We ran HSE06 hybrid DFT on B2 GaRu (-0.75% (001) biaxial strain) and found that its cell volume per atom is 13.4 Å^3/atom. Experimentally, unstrained GaRu (Pm-3m) has a volume of 13.64 Å³/atom (diffraction).
We ran HSE06 hybrid DFT on Al2AsSb in Aem2 (on the lattice of Ga2AsSb) and found that its calculated minimum direct band gap is 1.660 eV.
We ran r2SCAN meta-GGA on MoSi₂Ti₂ in P4/mbm, tetragonal (fixed V₂MoSi₂ cell) and found that its DOS near E_F (about ±0.2 eV) is 0.394 states/eV per atom.
When Au2Cu in Cmmm is calculated with r2SCAN meta-GGA, the enthalpy of formation is -0.03 eV atom⁻¹.
We ran MS-PBEl on CuNiPd₄Sn₂ in Pmmm, orthorhombic and found that its DOS near E_F (about ±0.2 eV) is 0.380 states/eV per atom.
When C₈Si₇V in P3m1, trigonal is calculated with PET-OMat-S (machine-learned potential), the cell volume per atom is 10.6 Å^3/atom.
When SiTaTi in P4/nmm, tetragonal is calculated with DFT-LDA, the DOS near E_F (about ±0.2 eV) is 0.558 states/eV per atom.
When NiAs-type BeSe (pressurized to 6 GPa) is calculated with DFT-LDA, the electron effective mass is 0.43 m₀.